First-principles data

Sn5MgO6 (space group P4mm), (001) in-plane biaxial strain of +0.8% / PBE0@PBE / calculated band-gap energy 1.7 eV
InSc2N3 (space group P-3m1) / r2SCAN meta-GGA / calculated band-gap energy 1.4 eV
CdZnS2 (space group P-4m2), +2% uniaxial strain along [110], other dimensions held / HSE06 hybrid DFT / calculated band-gap energy 2.3 eV
Zr4CN3 (space group Cmmm) / GGA-PBEsol / calculated band-gap energy 0.0 eV
SiP2O7 (space group P63/m), -1.5% biaxial strain in the (0001) plane / HSE06@PBE / calculated band-gap energy 8.2 eV
WMoSeSTe2 (space group P3m1), (0001) in-plane biaxial strain of +3% / DFT-LDA / calculated band-gap energy 0.0 eV
MgZnSe2 (space group P6_3mc) / SCAN / calculated band-gap energy 2.0 eV
CoAgNi (space group P3m1), uniaxial [0001] strain of -2.25%, laterally clamped / rev-vdW-DF2 (remark: doubtful) / calculated band-gap energy 0.0 eV
GaAl2N3 (space group Immm) / HSE06@PBE / calculated band-gap energy 3.8 eV; vs experiment: GaAl2N3 (alloy, P63mc): band gap 4.87 eV (film, optical transmittance and reflectance)
β-Si3N4, under 6 GPa pressure / GGA-PBEsol / calculated band-gap energy 4.2 eV; vs experiment: Si3N4 (amorphous) at ambient pressure: band gap 5.0 eV (298 K)
ZnCdSn2O6 (space group R3), uniaxial [0001] strain of +3.6%, laterally clamped / HSE06@PBE / calculated band-gap energy 2.6 eV
BiI (space group F-43m) / PBE+D3(BJ) / calculated band-gap energy 0.0 eV; vs experiment: BiI (C2/m): band gap 0.14 eV (ARPES on cleaved)
Ga3AsSb2 (space group I-4m2), +2.4% uniaxial strain along [001], other dimensions held / r2SCAN meta-GGA (remark: doubtful: so small a gap may close between the k-points) / calculated band-gap energy 0.1 eV
LiOH (space group R3m), uniaxial [0001] strain of -4.5%, laterally clamped / GGA-PBEsol / calculated band-gap energy 4.9 eV
bcc Fe (space group Im-3m), bcc starting configuration / TPSS / calculated band-gap energy 0.0 eV; vs experiment: band gap 0 eV (a metal, no gap)
In4AlGa3P6As2 (space group Pm), (001) in-plane biaxial strain of -1.6% / HSE06@PBE / calculated band-gap energy 0.9 eV